L12 zirconium trialuminide [Pm-3m]; HISS+SOC; lowest zone-center optical phonon frequency (negative if imaginary) 227.6 cm^-1
triclinic BaK2HfSe3S [P1]; r2SCAN; Debye temperature Θ_D from the average sound velocity 165.8 K
hexagonal ScSe (scandium monoselenide) [P-6m2]; rev-vdW-DF2; in-plane ρλ product 9.408 10⁻¹⁶ Ω m²; ρλ figure of merit for c-axis transport 13.41 10⁻¹⁶ Ω m²
Mo3Ru [Immm]; PBEsol; heat of formation 0.1 eV per atom
WTa2S5Te [Cm]; r2SCAN+D3(BJ); heat of formation -1.0 eV per atom
tetragonal Li3SbSe4 [I-42m]; PET-MAD-S 1.6 (machine-learned potential); volume 25 Å³/atom
rhombohedral CsNbO3 (cesium niobate) [R3m]; PBEsol (remark: without LO-TO splitting); highest phonon wavenumber at q = 0 (without LO–TO splitting) 637 cm^-1
orthorhombic NbTaAl2 [Cmmm]; BEEF-vdW; near-Fermi-level density of states (DOS, window half-width ≈ 0.2 eV) 0.482 states/eV per atom; average v_F 4.780 10⁵ m/s; Drude ħω_p (rms average over x, y and z) 5.373 eV; ρ × λ (directional average) 11.80 10⁻¹⁶ Ω m²
orthorhombic Cd2HgSe3 [Imm2]; DD-r2SCANH; calculated E_gap 1.0 eV
triclinic Ag2CuSbO4 [P1], lattice parameters set to Ag2CuAsO4 values; PBEsol; average nearest-neighbor distance ⟨d_NN⟩ 1.988 Å; ⟨d⟩ from the Sb site to its 4 NNs 1.913 Å
LiAlC [F-43m]; PBEsol; volume 10 Å³/atom
orthorhombic CsAuMnTe2 [Cmme]; r2SCAN (remark: not the ground state; doubtful); m_h* (harmonic average over directions) 0.988 mₑ
MgHg4Se5 [R3m]; PET-MAD-S 1.6 (machine-learned potential); heat of formation -0.5 eV per atom
tetragonal NiGe (nickel germanide) [P4/nmm], (110) in-plane biaxial strain of -1.5%; r2SCAN; strain perpendicular to the (110) plane 0.943 %
cubic barium fluoride; DD-PBE0; calculated E_gap 11.4 eV; vs experimental value: band gap 11.0 eV (cubic fluorite)
rhombohedral WSSe [R3m], (0001) in-plane biaxial strain of +1.5%; r2SCAN+D3(BJ) (remark: without LO-TO splitting); highest phonon wavenumber at q = 0 (without LO–TO splitting) 418 cm^-1; vs experimental value: WSSe (Janus 2H-type monolayer, P3m1): highest zone-centre phonon 420 cm⁻¹ (monolayer, 298 K, Raman)
tetragonal AgBiF4 [I41/amd], (001) in-plane biaxial strain of +0.8%; r2SCAN; volume 15 Å³/atom
wolframite-type scandium tantalate [P2/c], uniaxially strained by -2% along [010]; r2SCAN; static dielectric constant κ 22
YCuOS [P4/nmm]; LDA+U; m_h* (harmonic average over directions) 0.656 mₑ
orthorhombic C2N2 (cyanogen) [Pbca]; rVV10; volume 16 Å³/atom
rocksalt scandium monosulfide [Fm-3m]; HSEsol; near-Fermi-level density of states (DOS, window half-width ≈ 0.4 eV) 0.393 states/eV per atom
rocksalt barium selenide; PBEsol+SOC; calculated E_gap 1.7 eV; vs experimental value: band gap 3.42 eV (NaCl type, single crystal, 2 K, indirect, X conduction band to Gamma valence band)
Y4Se3S3 [Pmc21], on the lattice of La4Se3S3; PBEsol (remark: without LO-TO splitting); highest phonon wavenumber at q = 0 (without LO–TO splitting) 267 cm^-1
tetragonal Ni2GaAl [P4/mmm]; r2SCAN; room-temperature resistivity 8 uOhm cm
monoclinic Au2Al2SeS3 [C2]; MACE-MPA-0 (machine-learned potential); lowest zone-center optical phonon frequency (negative if imaginary) -37.99 cm^-1
rhombohedral Be2Zn3S5 [R3m]; PET-MAD-S 1.6 (machine-learned potential); heat of formation -1.1 eV per atom
orthorhombic LiRhF4 [Cmmm], uniaxially strained by +1.2% along [010]; r2SCAN; lowest zone-center optical phonon frequency (negative if imaginary) 58.71 cm^-1
orthorhombic Pb2CdS3 [Immm], (001) in-plane biaxial strain of +4.5%; r2SCAN; lowest zone-center optical phonon frequency (negative if imaginary) -91.38 cm^-1; orientationally averaged electronic relative permittivity ε_r,∞ 11.29; isotropically averaged refractive index n(λ → ∞) 3.360
cubic CdSn [Pm-3m]; PBEsol; volume 24 Å³/atom
tetragonal Co2B (dicobalt boride) [I4/mcm]; r2SCAN+rVV10; magnetic moment per atom 0.9 μB per atom; vs experimental value: saturation moment per atom 0.507 μB (Al2Cu type, bulk magnetic measurements)
orthorhombic SiGe [Fmmm], at a pressure of 2 GPa; BEEF-vdW; volume 23 Å³/atom
monoclinic RbTlS5 [Cm]; LDA; aggregate shear-wave velocity V_S 1.594 km/s; Debye temperature Θ_D from the average sound velocity 181.0 K